When Rb₂TaSBr₅ (I4mm, #107) is calculated with r²SCAN+rVV10, the volume is 31.1 Å³/atom.

We ran PET-MAD-S 1.6 (machine-learned potential) on ordered Mg₀.₅Hg₀.₅S (P3m1, #156) and found that its volume is 24.4 Å³/atom.

We ran HSE12s on CuSn2GaO4 (C2/m) (+2% uniaxial strain along [001]) and found that its volume is 14.4 Å³/atom.

We ran r2SCAN on Cd₄SnTe₅ (Imm2, #44) and found that its volume is 37.2 Å³/atom.

When KMg₄Sb₃ (R-3m, #166) is calculated with PBEsol, the volume is 30.0 Å³/atom.

When ZrGa₂Al (I-4m2, #119) is calculated with HSE03+SOC, the volume is 17.4 Å³/atom.

We ran r2SCAN on LaTi₂Ir₃ (P4/mmm, #123) and found that its volume is 17.2 Å³/atom.

When Ba₂LaAgF₈ (I4/mmm, #139) is calculated with PBEsol, the volume is 17.6 Å³/atom.

We ran r2SCAN on CaSnO₃ (C2/m, #12) and found that its volume is 13.8 Å³/atom. When CaSnO3 (Pm-3m) is measured, the volume is 10.97 Å³/atom (diffraction).

When TiRhGe (P6₃/mmc, #194) is calculated with r²SCAN+D3(BJ), the volume is 14.4 Å³/atom.

We ran LDA on Sr₂CdI₆ (P-31m, #162) and found that its volume is 39.4 Å³/atom.

We ran PBEsol on Ca3SSe2 (P-3m1) and found that its volume is 24.3 Å³/atom.

We ran r2SCAN on NaLaGeO₄ (P4/nmm, #129) and found that its volume is 12.7 Å³/atom.

We ran PBEsol on chalcopyrite BeSiN₂ (+0.75% biaxial strain in the (100) plane) and found that its volume is 8.4 Å³/atom. As measured, unstrained BeSiN2 (Pna21) has a volume of 8.36 Å³/atom (diffraction).

When VSnS₂Se₂ (Pm, #6) (at 6 GPa) is calculated with r²SCAN+D3(BJ), the volume is 19.5 Å³/atom.

When Cu₂SnTe₃ (Imm2, #44) is calculated with SG4, the volume is 27.8 Å³/atom.

We ran BEEF-vdW on RbCd4P2As (R-3m) (+1.5% biaxial strain in the (0001) plane) and found that its volume is 27.9 Å³/atom.

We ran r2SCAN on CuPt-ordered InAlP2 (R3m) and found that its volume is 23.0 Å³/atom.

When CsRb₂ReO₄ (I-4, #82) is calculated with r2SCAN, the volume is 22.1 Å³/atom.

When YTaAl (P4/nmm, #129) is calculated with MACE-MPA-0 (machine-learned potential), the volume is 22.4 Å³/atom.

We ran BEEF-vdW on Ru₅Ir (P-62m, #189) and found that its volume is 14.0 Å³/atom.

When ordered Hf₀.₅Zr₁.₅Au (P4mm, #99) is calculated with vdW-DF-cx, the volume is 20.4 Å³/atom.

We ran PBEsol on In₂Al₃As₂Sb₃ (Imm2, #44) and found that its volume is 28.6 Å³/atom.

We ran PET-OMat-S (machine-learned potential) on RhAl₂ (Cmcm, #63) and found that its volume is 14.3 Å³/atom.